Simulation summary

Crystal & Symmetry & System & Theory & Remark & Result & experimental value \\
\hline
Au$_5$Cr$_3$ & No. 65 & - & r2SCAN+rVV10 & not the ground state & D(E) averaged from about 0.4 eV below to about 0.4 eV above E$_F$ 0.579 states/eV per atom; spin polarization near the Fermi level 44.74 %; largest local magnetic moment (spin contribution) 3.966 Bohr magnetons & - \\
Pt$_5$SbSi & No. 123 & - & HSEsol & - & D(E) averaged from about 0.4 eV below to about 0.4 eV above E$_F$ 0.327 states/eV per atom & - \\
Cd2P3I & C2/c & (010) surface, 9.3 Å film & HSEsol & - & calculated energy gap 0.8 eV & bulk Cd2P3I (C2/c): band gap 1.74 eV (powder) \\
LiMnF4 & P21/c & (001) surface, 13.1 Å film & HISS & - & conduction band minimum below the vacuum level 4.5 eV & - \\
AgSn (100) & No. 87 & 5.3 Å film & DFT (r2SCAN) & - & average nearest-neighbor distance 2.897 angstrom; slab thickness d between the centres of the outermost atoms 3.315 angstrom; separation of the closest pair of atoms 2.874 angstrom & - \\
As$_2$Ca$_6$Ni (10$\bar{1}$0) & No. 189 & 6.8 Å film & PET-OMat-S (machine-learned potential) & - & specific surface energy 0.4 J/m² & - \\
Ba$_2$CaO$_6$Ta (010) & No. 12 & 5.9 Å film & HISS & - & calculated energy gap 0.0 eV & - \\
BrTe$_2$ThTl (100) & No. 11 & 9.1 Å film & hybrid DFT (HSE06) & - & specific surface energy 0.0 J/m² & - \\